DFT results

Compound  Symmetry  System  Theory  Remark  High-frequency dielectric constant  experiment
AgI  F-43m  -  PBE0  -  4.22  electronic permittivity = 4.9 (zincblende)
clinopyroxene CaMgSi2O6  -  -  BLYP  -  2.92  -
3C-SiC  -  -  r2SCAN+D3  -  6.50  electronic permittivity = 6.52 (3C, index squared extrapolated to zero photon energy, refractive index extrapolation)
alpha′-NaV2O5  -  geometry optimized at the r²SCAN-D4 level  PBEsol+U  on the structure from r²SCAN+D4  8.47  electronic permittivity = 4.9 (single crystal, along a, 300 K, oscillator fit to infrared reflectivity)
zinc-blende GaSb  F-43m  -  r2SCAN+D3  -  15.1  electronic permittivity = 14.4 (cubic)
Li2TiGeO5  P4/nmm  -  r2SCAN0  -  3.19  -
rock-salt CaS  -  -  revPBE+D3  -  5.03  -
dolomite (CaMg(CO3)2)  -  -  r2SCAN meta-GGA  -  2.66  -
CsCl-type CsBr  Pm-3m  -  HSE06 hybrid DFT  -  2.80  electronic permittivity = 2.87
2H-MoSe2  P63/mmc  on the r2SCAN+D4 structure  r2SCAN meta-GGA  -  12.9  electronic permittivity = 17.1 (2H, in the basal plane, infrared reflectivity)
α-CsCl  Pm-3m  on the r2SCAN+rVV10 structure  r2SCAN+rVV10 with independent particles and G0W0's gap  -  2.61  electronic permittivity = 2.6 (square of refractive index)
Ca2Mg5Si8O22(OH)2  C2/m  -  DFT (PBEsol)  -  2.80  -